tetragonal Na2LiAlF6 in I4_1/acd
functional: r²SCAN+rVV10
average volume per atom: 11.5 Å³/atom
measured: Na2LiAlF6 (P21/c): volume 10.65 Å³/atom (diffraction)

orthorhombic HgTeO3 in Pnma
functional: DFT (r2SCAN)
average volume per atom: 16.1 Å³/atom

SrPd2As2 in P4/mmm
functional: DFT (r2SCAN)
average volume per atom: 20.2 Å³/atom

fluorite-type PbO2
functional: DFT (r2SCAN)
average volume per atom: 12.5 Å³/atom
measured: PbO2 (P42/mnm): volume 13.88 Å³/atom (diffraction)

orthorhombic KNaTl in Cmcm
functional: DFT (r2SCAN)
average volume per atom: 35.9 Å³/atom

hexagonal HfAuAl in P-6m2
functional: DFT (r2SCAN)
average volume per atom: 18.2 Å³/atom

Ba2SrUO6 in R-3
functional: DFT (PBEsol)
average volume per atom: 17.1 Å³/atom

SrWP2 in P31m
functional: r²SCAN+rVV10
average volume per atom: 20.5 Å³/atom

trigonal BaCdSe2 in P3m1
functional: r²SCAN+rVV10
average volume per atom: 32.8 Å³/atom

monoclinic NaBiSe2 in C2/c
functional: DFT (r2SCAN)
average volume per atom: 27.3 Å³/atom

cubic Li3Au in Fm-3m
functional: r²SCAN+rVV10
average volume per atom: 15.1 Å³/atom
measured: volume 15.64 Å³/atom (diffraction)

trigonal Tl18VO4(PO4)5 in P3
functional: r²SCAN+rVV10
average volume per atom: 18.7 Å³/atom

cubic NiSnTe in F-43m
functional: DFT (PBEsol)
average volume per atom: 21.4 Å³/atom

tetragonal BaAuIn3 in I4mm
functional: DFT (r2SCAN)
average volume per atom: 27.9 Å³/atom

tetragonal LuZn2In2 in I4/mmm
functional: DFT (PBE)
average volume per atom: 21.4 Å³/atom

triclinic Ga2Si4O11 in P1
functional: DFT (r2SCAN)
average volume per atom: 13.7 Å³/atom

hexagonal GaRhO3 in P6_3/mmc
functional: DFT (r2SCAN)
average volume per atom: 10.4 Å³/atom

tetragonal HfTiN2 in I4_1/amd
functional: DFT (PBE)
average volume per atom: 10.8 Å³/atom

Ba2NiTiO5 in P4/mmm, no spin
functional: r²SCAN+rVV10
average volume per atom: 13.3 Å³/atom

orthorhombic LiAlF4 in C222_1
functional: DFT (r2SCAN)
average volume per atom: 10.9 Å³/atom

rhombohedral Hf4N3 in R-3m
functional: DFT (r2SCAN)
average volume per atom: 13.2 Å³/atom

orthorhombic SrBeO2 in Cmce
functional: DFT (r2SCAN)
average volume per atom: 11.4 Å³/atom

monoclinic (HF)(NF3) in P2_1
functional: r²SCAN+D4
average volume per atom: 12.5 Å³/atom

rhombohedral LaNiO3
functional: DFT (r2SCAN)
average volume per atom: 11.3 Å³/atom
measured: volume 11.30 Å³/atom (diffraction)

tetragonal LiMgIn2 in I4/mmm
functional: DFT (PBEsol)
average volume per atom: 21.0 Å³/atom

tetragonal Li3AuN4 in P4/mmm
functional: DFT (PBE)
average volume per atom: 11.2 Å³/atom

tetragonal AgInGeSe4 in I-4
functional: DFT (r2SCAN)
average volume per atom: 28.2 Å³/atom

tetragonal LiZnCoF6 in P4_2nm
functional: r²SCAN+U
average volume per atom: 10.8 Å³/atom

cubic Li3AlF6 in Fm-3m
functional: r²SCAN+rVV10
average volume per atom: 10.0 Å³/atom

tetragonal SrAgO2 in P4/mmm
functional: DFT (r2SCAN)
average volume per atom: 14.8 Å³/atom

orthorhombic BaBi2O4 in Cmme
functional: DFT (r2SCAN)
average volume per atom: 18.9 Å³/atom

tetragonal KZn4SnAs2 in P4/mmm
functional: DFT (PBEsol)
average volume per atom: 21.9 Å³/atom